DFT results

Formula & Space group & Theory & Cell volume per atom [Å3/atom] & experiment \\
\hline
SrSc₇As₄S₄ & Cmmm & r2SCAN & 20.2 & - \\
Ti₂GeO₆ & Pnnm & HSE06 & 10.0 & - \\
MoTeO₆ & P2₁/c & r2SCAN+U & 12.1 & - \\
TaNbAu2 & P4mm & r2SCAN & 17.7 & - \\
Ag₇ZnMnGa₇O₈S₈ & P1 & r2SCAN & 17.7 & - \\
Hf₂Au₂N (hafnium gold nitride) & P-3m1 & r2SCAN & 16.5 & - \\
Cs4Bi2O5 & P21/m & r2SCAN+rVV10 & 26.3 & - \\
PbBi₂S₄ (lead bismuth sulfide) & R-3m & r2SCAN & 27.1 & PbBi2S4 (Pnma): volume 25.19 Å³/atom (diffraction) \\
nickel orthosilicate & Imma & r2SCAN+U & 9.5 & Ni2SiO4 (Pnma): volume 10.11 Å³/atom (diffraction) \\
Sc₂B₃C & Imm2 & r2SCAN & 9.4 & - \\
intermetallic HfAu & Cmcm & r2SCAN & 19.8 & - \\
Hf₁₀Ta₂Be₄CdSi₈Te₄ & C2/m & r2SCAN+rVV10 & 18.2 & - \\
PbInTeI & C2/m & rev-vdW-DF2 & 35.5 & - \\
Na₃ScCl₆ (sodium scandium chloride) & P1 & r2SCAN+rVV10 & 24.5 & - \\
intermetallic Ba₂Ir₅Ga₂ & R-3m & r2SCAN & 18.9 & - \\
titanium monoboride & Immm & r2SCAN & 10.9 & TiB (Pnma): volume 10.67 Å³/atom (diffraction) \\
Cs₇GeAs₇S₁₅ & P1 & r2SCAN+rVV10 & 31.6 & - \\
CoGaAl₂O₆ (cobalt gallium aluminum oxide) & Pc & r2SCAN & 8.8 & - \\
Mg₇Zn₈Os(CO₃)₁₆ & R-3 & r2SCAN & 9.3 & - \\
ordered In₀.₅Ga₀.₅F₂ & Pnma & r2SCAN & 16.6 & - \\
tetrafluoroethylene & P2₁/c & r2SCAN+rVV10 & 11.6 & - \\
Ti₆V₈O₂₀(BO₄)(PO₄) & P1 & r2SCAN+U & 11.4 & - \\
IrNb₃Mo₂Te₈ (iridium niobium molybdenum telluride) & P1 & r2SCAN+rVV10 & 26.2 & - \\
intermetallic NaLi₂Ti₄Ga₅ & P4/nmm & r2SCAN+rVV10 & 17.8 & - \\
CoMnSnF₆ (cobalt manganese tin fluoride) & R3 & HSE06 & 15.6 & - \\
Ba2Sc6Te9 & P-62m & r2SCAN & 31.8 & - \\
Ti₅O₆ (titanium oxide) & Cm & r2SCAN+U & 10.7 & - \\
intermetallic IrGa₂ & Fm-3m & r2SCAN & 16.9 & IrGa2 (Cmcm): volume 15.32 Å³/atom (diffraction) \\
CsPaO₃ (cesium protactinium oxide) & Pm-3m & r2SCAN & 17.4 & - \\
NbTe4 & P4/ncc & r2SCAN+rVV10 & 29.7 & NbTe4 (P4/mcc): volume 28.88 Å³/atom (diffraction) \\
In₅Te (indium telluride) & Cm & r2SCAN & 29.2 & - \\
PtTi15O32 & Fmmm & r2SCAN & 10.4 & - \\